With HSE06, we obtain for Ba$_{2}$Au$_{3}$Ga in Pmm2 a cell volume per atom of 28.6 Å³/atom.

With LDA, we obtain for TiPtPd$_{2}$ in Cmcm (remark: doubtful: it includes the strain energy of another functional's geometry) a formation energy of -0.77 eV atom⁻¹.

Calculations on Ba$_{2}$ZrTiO$_{6}$ in Fm$\bar{3}$m with r2SCAN (remark: without LO-TO splitting) yield a highest Γ-point phonon frequency of 780 1/cm.

With PBEsol, we obtain for K$_{3}$EuBi$_{2}$S$_{6}$ in C2/m a total magnetic moment per atom of 0.50 μB per atom.

Calculations on Ruddlesden–Popper Sr$_{3}$Ti$_{2}$O$_{7}$ in I4/mmm (+0.75% [100]/[001] shear strain) with rigid-ion Morse (force field) yield a strain energy of 0.147 meV atom⁻¹ and a τ of 0.487 GPa.

Calculations on SrH$_{4}$O$_{2}$BrCl in Cm with HSEsol yield a G$_{VRH}$ of 3.09 GPa, a Young's modulus E in the Hill approximation of 8.44 GPa, a highest Γ-point phonon frequency of the simulation cell of 3640 1/cm, a polycrystalline Poisson's ratio ν (Hill average) of 0.365, a polycrystalline longitudinal sound velocity of 2.489 km s⁻¹ and a polycrystalline transverse sound velocity of 1.148 km s⁻¹.

With rVV10, we obtain for Zr$_{3}$SeS$_{5}$ in R3 (biaxially strained by -1% in the (0001) plane) a lowest optical phonon frequency at Γ (imaginary shown as negative) of 60.37 1/cm.

Calculations on CaLaZn in I4mm with SevenNet-l3i5 (machine-learned potential) yield a formation energy of -0.20 eV atom⁻¹.

Calculations on Zn$_{3}$SSe$_{2}$ in P31m with HSE06 yield a theoretical band gap of 2.56 eV.

Calculations on SrPtGe$_{3}$ in I4mm with SevenNet-0 (machine-learned potential) yield a cell volume per atom of 21.2 Å³/atom.

Calculations on YGaAl$_{3}$N$_{5}$ in Imm2 with LDA yield a theoretical minimum vertical band gap of 2.114 eV.

With HSE06, we obtain for Cu3Au-type MnNi$_{3}$ a cell volume per atom of 11.6 Å³/atom. Measurements on MnNi3 (Pm-3m) find a volume of 11.60 Å³/atom (diffraction).